According to DFT-r2SCAN, CsScTi2O6 (Imm2) has an E_form of -3.26 eV/atom.
At the DFT-PBE level, strontium silicide (SrSi2) (No. 191) shows a magnetic moment of 0.00 Bohr magnetons per atom.
According to DFT-r2SCAN, La2Si6O15 (No. 167) has a magnetic moment of 0.00 Bohr magnetons per atom.
At the derived from HSE06 and from r2SCAN's bands fitted to HSE06's (with spin-orbit coupling) level, YHSe (No. 187) shows a calculated band gap including spin-orbit coupling of 2.27 eV.
At the r2SCAN+rVV10 level, Sn5SiO4(PO4)2 (No. 45) shows a pressure dependence of the mean index of refraction d⟨n⟩/dP of 47.87 10⁻³ per GPa, a max. stress optical coefficient (SOC) of 13.32 per TPa, a highest AO figure of merit for longitudinal acoustic waves of 36.78 10⁻¹⁵ s³/kg and a maximum n⁷p²/(ρv) for Brillouin scattering of 634 10⁻⁹ m² s/kg.
According to DFT-r2SCAN, L12 Pt3In (Pm-3m) has a planar-surface αs of 38 %, a localised surface plasmon Q factor (−ε1/ε2) for 532 nm light of 0.58, a R at 532 nm of 69 %, a T_vis (daylight, 10 nm thick film) of 12 % and a reflectance difference between polarizations at 532 nm of 0 points.
According to DFT-r2SCAN, rubidium aluminum oxide (RbAlO2) (No. 227) (remark: without LO-TO splitting) has an ω_max(Γ) of 953 cm-1.
At the DFT-r2SCAN level, ordered Sn0.5Si0.5O2 (No. 65) shows an average electron effective mass of 0.31 m_e.
At the DFT-r2SCAN level, intermetallic Mg9NiCu8Sn9 (No. 157) shows a magnetic moment of 0.00 Bohr magnetons per atom.
At the DFT-PBEsol level, sodium zinc nickel oxide (NaZnNi2O4) (No. 12) (compare: mixture) shows a volume V from the PBE functional revised for solids (PBEsol) of 9.39 A^3/atom, an E_form at the PBEsol level of -1.065 eV/atom and a maximum local magnetic moment (PBEsol) of 1.30 μ_B.
According to DFT-PBEsol, potassium beryllium antimonide (KBeSb) (No. 194) has a density of 3.49 g/cm3.
According to DFT-HSE06, PbSb2Se2S2 (No. 166) has a calculated minimum direct band gap of 0.44 eV.
At the r2SCAN+rVV10, for the best-conducting or the mean polarisation level, Ca2Cu (Pnma) shows an energy ħω_pl of the lowest plasma resonance (highest-conductivity or mean polarisation) of 9.18 eV.
At the r2SCAN+rVV10 level, PdAuTe4 (P2/m) shows a mean atomic volume of 25.9 A^3/atom.
At the DFT-PBEsol level, Li4BaZn4 (P-3m1) shows a density of 4.00 g/cm3 and a Fermi-level density of states of 0.48 per eV per atom.
According to DFT-r2SCAN, lithium iron antimonide (Li4FeSb2) (No. 8) has an average electron effective mass of 3.52 m_e.
According to DFT-r2SCAN, yttrium tungsten oxide (Y2WO6) (No. 19) has a static k value of 18.1.
According to DFT-r2SCAN, intermetallic Sc2Zr5Ir3 (No. 127) has a mean atomic volume of 21.1 A^3/atom.
According to DFT-PBE, intermetallic CaAuIn (No. 216) has a mean atomic volume of 27.4 A^3/atom. As measured, CaAuIn (Pnma) has a volume of 23.72 Å³/atom (diffraction).
At the PBEsol with the coupling to phonons level, LuGe3 (Cmcm) shows an electronic heat capacity coefficient γel of 4.43 mJ/(mol K²).
At the DFT-r2SCAN level, intermetallic HfPdAu2 (No. 139) shows a mean atomic volume of 17.2 A^3/atom.
At the r2SCAN with independent particles and vdW-DF-cx's gap, where absorption reaches 1 per μm level, RaHgTeS (P63mc) shows an absorption onset (α = 1 μm⁻¹) of 0.41 eV.
At the DFT-r2SCAN level, intermetallic SrPtCd2 (No. 63) shows a planar-surface αs of 38 %, a localised surface plasmon Q factor (−ε1/ε2) for 633 nm light of 0.47, a R at 633 nm of 64 %, a T_vis (daylight, 10 nm thick film) of 33 %, a reflectance difference between polarizations at 633 nm of 17 points and a ⟨ε2^inter⟩ (λ = 800–2500 nm) of 32.7.
At the r2SCAN+rVV10 level, BaSi2-type BaGe2 shows a magnetic moment of 0.00 Bohr magnetons per atom.